{"formula": "rock-salt zirconium mononitride", "sg": "Fm-3m", "xc": "PET-MAD-S 1.6 (machine-learned potential)", "K_0 [GPa]": 210, "expt.": "bulk modulus 216 GPa (single crystal, from measured single-crystal elastic constants)"}
{"formula": "orthorhombic HfSnGe2O8", "sg": "Cmm2", "case": "biaxially strained by +2.25% in the (001) plane", "xc": "LAK", "calculated minimum direct band gap [eV]": 2.391}
{"formula": "monoclinic InGaSTe", "sg": "Pm", "xc": "MACE-MPA-0 (machine-learned potential)", "remark": "without LO-TO splitting", "highest optical phonon frequency at Γ [cm^-1]": 307}
{"formula": "orthorhombic Ga3AlN2As2", "sg": "Cmm2", "case": "biaxially strained by -1% in the (001) plane", "xc": "GGA-PBEsol", "V/N [Å³ per atom]": 16.1}
{"formula": "β-tin", "case": "biaxially strained by +0.5% in the (110) plane", "xc": "GGA-PBEsol", "V/N [Å³ per atom]": 27.0, "expt.": "unstrained Sn (I41/amd): volume 27.05 Å³/atom (diffraction)"}
{"formula": "cubic TiNiSi", "sg": "F-43m", "case": "+1.6% [111] uniaxial strain", "xc": "GW (G0W0@PBE)", "calculated minimum direct band gap [eV]": 1.972}
{"formula": "orthorhombic Si2CGe", "sg": "Pmn21", "xc": "GGA-PBE", "V/N [Å³ per atom]": 15.1}
{"formula": "cubic perovskite barium ruthenate", "xc": "revTPSS", "density of states N(E) averaged over approximately E_F ± 0.2 eV [states/eV per atom]": 0.362, "spin polarization near the Fermi level [%]": -21.80, "maximum local spin moment [μB]": 1.472}
{"formula": "hexagonal niobium phosphide", "sg": "P-6m2", "xc": "AM05", "c33 [GPa]": 417.1, "c44 [GPa]": 202.5}
{"formula": "SnSi7Ge8", "sg": "Pm", "case": "+1% biaxial strain in the (100) plane", "xc": "GGA-PBEsol", "a-axis length [Å]": 6.831, "length of lattice vector b [Å]": 4.007, "lattice parameter c [Å]": 13.28, "density [g/cm3]": 4.163, "average nearest-neighbor distance ⟨d_NN⟩ [Å]": 2.414, "minimum distance from Si to its nearest neighbors [Å]": 2.360}
{"formula": "orthorhombic BaSrZr2O6", "sg": "Pmm2", "xc": "rigid-ion Morse (force field)", "remark": "doubtful", "V/N [Å³ per atom]": 14.6}
{"formula": "rhombohedral lead metatantalate", "sg": "R3", "xc": "GGA-PBEsol", "calculated minimum direct band gap [eV]": 2.967}
{"formula": "Pb2ZrHfO6", "sg": "Pmm2", "case": "+2% biaxial strain in the (001) plane", "xc": "rSCAN", "remark": "doubtful", "hole conductivity effective mass (directional harmonic mean) [m0]": 0.649}
{"formula": "marcasite ruthenium diphosphide", "xc": "MACE-MPA-0+D3(BJ) (machine-learned potential)", "remark": "without LO-TO splitting", "highest optical phonon frequency at Γ [cm^-1]": 444}
{"formula": "monoclinic Cs2TlCoF6", "sg": "C2/m", "xc": "PBE+U", "V/N [Å³ per atom]": 20.2}
{"formula": "Si3H", "case": "freestanding sheet, strained -1% along both in-plane axes", "xc": "DFT-LDA", "strain-induced change in total energy [meV per atom]": 2.452, "average in-plane stress σ_2D (+ tensile, − compressive) [N/m]": -2.296}
{"formula": "trigonal Mg4SnSiO8", "sg": "P3m1", "xc": "GGA-PBE", "remark": "doubtful: it includes the strain energy of another functional's geometry", "ΔH_f [eV atom⁻¹]": -2.38}
{"formula": "hcp palladium", "case": "biaxially strained by -1% in the (10-10) plane", "xc": "EAM (force field)", "strain-induced change in total energy [meV per atom]": 2.411, "half-trace of the in-plane stress tensor (compression negative) [GPa]": -2.622}
{"formula": "rhombohedral FeNi3Si4", "sg": "R3", "xc": "SevenNet-l3i5 (machine-learned potential)", "V/N [Å³ per atom]": 11.3}
{"formula": "cubic STO", "case": "biaxially strained by +1.5% in the (111) plane", "xc": "PBE0", "calculated band gap [eV]": 3.93, "expt.": "unstrained SrTiO3 (Pm-3m): band gap 3.22 eV"}
{"formula": "cubic V4Ir7Ge6", "sg": "Im-3m", "xc": "GGA-PBE", "a-axis length [Å]": 8.047}
{"formula": "triclinic RbAgIn2Br8", "sg": "P-1", "case": "P = 4 GPa", "xc": "GGA-PBE", "average electron effective mass [m0]": 0.35}
{"formula": "CoNi3", "sg": "R-3m", "xc": "PET-OMat-S (machine-learned potential)", "ΔH_f [eV atom⁻¹]": 0.00}
{"formula": "monoclinic PtNiGe", "sg": "Pm", "xc": "SevenNet-0 (machine-learned potential)", "ΔH_f [eV atom⁻¹]": -0.37}